orthorhombic HfZr2SiN2 (Amm2, no. 38) by DFT-PBEsol => density 6.973 g/cm³, mean distance to the nearest neighbour 2.237 Å, lattice constant a 3.189 Å, lattice constant b 5.916 Å, lattice constant c 10.53 Å, mean distance from the Si site to its 3 nearest neighbours 2.890 Å
trigonal In4Ga4S3Se5 (P3m1, no. 156) by PET-OMat-S+D3(BJ) (machine-learned potential) => shear modulus (Hill average) 16.44 GPa, Young's modulus (Hill average) 41.66 GPa, elastic constant C11 76.09 GPa, elastic constant C12 23.05 GPa, elastic constant C13 10.84 GPa, elastic constant C33 41.70 GPa
rhombohedral scandium gallium oxide (ScGaO3) (R32, no. 155) by DFT-PBEsol => electron effective mass 0.44 electron masses
trigonal TaSiC2 (P3m1, no. 156) by PET-MAD-S 1.6 (machine-learned potential) => volume 12.3 Å³ per atom
Ga2PSb (P-4m2), +2% biaxial strain in the (001) plane by HSEsol => calculated smallest direct gap 0.796 eV
hexagonal Ba2H3NO6 (P-62m, no. 189), (0001)-plane biaxial strain: +1.2% by DFT-PBEsol => volume 13.1 Å³ per atom; vs measured: unstrained Ba2H3NO6 (P-62m): volume = 13.09 Å³/atom (150 K, diffraction)
cubic intermetallic TiCo (Pm-3m, no. 221), at 8 GPa by RPBE => mean Fermi velocity 3.542 10⁵ m/s
orthorhombic titanium ruthenium iridium oxide (TiRuIr2O8) (Pmmm, no. 47), (001)-plane biaxial strain: -1% by MACE-MPA-0 (machine-learned potential) => volume 10.9 Å³ per atom
orthorhombic Hg4SSeTe2 (Pmm2, no. 25) by PET-MAD-S 1.6 (machine-learned potential) => volume 25.6 Å³ per atom
orthorhombic intermetallic Au2Cu2In3Sn (Pmm2, no. 25), (010)-plane biaxial strain: +2% by DFT-r2SCAN => longest distance from Cu to its first shell of neighbours 3.159 Å, strain normal to the (010) plane -3.237 %
CuPt-ordered InGaSb2, at 1.5 GPa by DFT-PBE => lattice constant a 4.482 Å, lattice constant c 22.01 Å, density 5.570 g/cm³, mean distance to the nearest neighbour 2.705 Å, shortest distance from Ga to its first shell of neighbours 2.659 Å, longest distance from Ga to its first shell of neighbours 2.715 Å
tetragonal strontium zirconium ruthenium oxide (Sr2ZrRuO6) (P4/mmm, no. 123) by SevenNet-0 (machine-learned potential) (remark: not the ground state) => volume 13.8 Å³ per atom
orthorhombic Ga2AlAs2Sb (Imm2, no. 44), +2.25% uniaxial deformation along [100], cell otherwise fixed by DFT-r2SCAN => energy relative to the unstrained cell 4.685 meV/atom, uniaxial stress, positive in tension 2.717 GPa
orthorhombic Sn2SbNbO6 (Amm2, no. 38) by DFT-PBE => hole mass (harmonic mean over directions) 0.577 m_e
monoclinic tantalum niobium tungsten carbide (TaNb2W3C5) (Cm, no. 8), (010)-plane biaxial strain: -1% by MACE-MPA-0 (machine-learned potential) => energy relative to the unstrained cell 3.364 meV/atom, mean in-plane stress, positive in tension -4.620 GPa
cubic intermetallic LiCa2In (Fm-3m, no. 225) by PBE+D3(BJ) => volume 27.4 Å³ per atom
Ge2Ga2Te5 (P-3m1), +2.4% biaxial strain in the (0001) plane by rev-vdW-DF2 => strain normal to the (0001) plane -3.351 %
tetragonal titanium gold copper silicide (Ti2AuCuSi4) (P-4m2, no. 115), at 5 GPa by DFT-r2SCAN => volume 14.0 Å³ per atom
orthorhombic titanium niobium oxide (TiNbO4) (Cmmm, no. 65) by DFT (LDA) (remark: doubtful: it includes the strain energy of another functional's geometry) => formation energy -3.17 eV per atom
orthorhombic aluminum tantalum oxide (AlTaO4) (Cmc2_1, no. 36), sheared by +2.25% between the [001] and [010] axes by DFT-PBEsol (remark: doubtful) => electron effective mass 2.15 electron masses
SnPbSi2P2As2 (Cm), on the lattice of SnPbGe2P2As2 by DFT-PBE => density of states within about 0.4 eV of the Fermi level 0.308 states/eV per atom
trigonal Pb2GeSn (P3m1, no. 156) by DFT-PBE => volume 36.7 Å³ per atom
TiTa (Cmmm), -1.2% uniaxial strain along [100] by DFT-PBE => density of states within about 0.2 eV of the Fermi level 1.795 states/eV per atom, mean Fermi velocity 3.484 10⁵ m/s, energy relative to the unstrained cell 0.444 meV/atom, uniaxial stress, positive in tension -0.867 GPa
orthorhombic PbGeSSe (Pmn2_1, no. 31) by rev-vdW-DF2 => volume 25.0 Å³ per atom
orthorhombic indium antimonide (In3Sb) (Pmm2, no. 25), (100)-plane biaxial strain: -2.4% by PET-OMAD-S (machine-learned potential) (remark: doubtful: it relaxed to a cell whose proportions differ from the given one's by over 8%) => volume 25.7 Å³ per atom
YScN2 (Cm) by DFT-PBE => energy relative to the C2/m order -3.900 meV/atom
PtNi5 (Cmmm), +1% uniaxial strain along [001] by DFT-PBE => density of states within about 0.2 eV of the Fermi level 1.646 states/eV per atom, spin polarisation near the Fermi level -75.46 %, largest spin moment on one atom 0.686 μB, energy relative to the unstrained cell 0.526 meV/atom, uniaxial stress, positive in tension 1.627 GPa
monoclinic Zn2SO (Cm, no. 8), sheared by +1.5% between the [001] and [100] axes by GLLB-SC (remark: doubtful) => hole mass (harmonic mean over directions) 0.638 m_e
tetragonal tungsten manganese silicide (W4MnSi) (P4/mcc, no. 124) by DFT-PBE => formation energy -0.02 eV per atom
Sr3CoV2O9 (P-3m1) by PBE+U => lattice constant a 5.530 Å, lattice constant c 6.815 Å
rock-salt HfN (Fm-3m, no. 225) by WC => volume 11.5 Å³ per atom; vs measured: volume = 11.53 Å³/atom (diffraction)
CuO (P42/mmc), +3% shear strain between [110] and [001] by MACE-MPA-0 (machine-learned potential) => lowest optical phonon at the zone centre (negative if imaginary) 141.4 cm⁻¹